Simulation summary

Crystal	Space group	System	measured	Theory	Formation energy [eV/atom]
FeGa3O6	Cm	-	-	r2SCAN+U	-2.05
BGd3Hg	Pm-3m	-	-	DFT-r2SCAN	-0.18
spinel LiMn2O4	-	-	formation enthalpy -1381 kJ/mol (298 K)	DFT-PBE	-1.85
BBa2InSe5	Pmc21	-	-	DFT-PBE	-1.14
BSi2Ta3Ti3	P-62m	no spin	-	DFT-r2SCAN	-0.60
Sn4Y4Zn3	R3m	no spin	-	DFT-r2SCAN	-0.69
Cr2O8Rb2Sr	R-3m	-	-	DFT-r2SCAN	-2.34
HfLuNi4	F-43m	-	-	DFT-r2SCAN	-0.44
MgNiO2	P4/mmm	-	-	DFT-r2SCAN	-2.09
(C2HN3Cl2)(Cl2)	P-1	-	-	r2SCAN+D3	-0.05
CsPbTaO5	C2/m	-	-	DFT-r2SCAN	-2.09
MnNa3OP	P4/nmm	-	-	DFT-r2SCAN	-0.96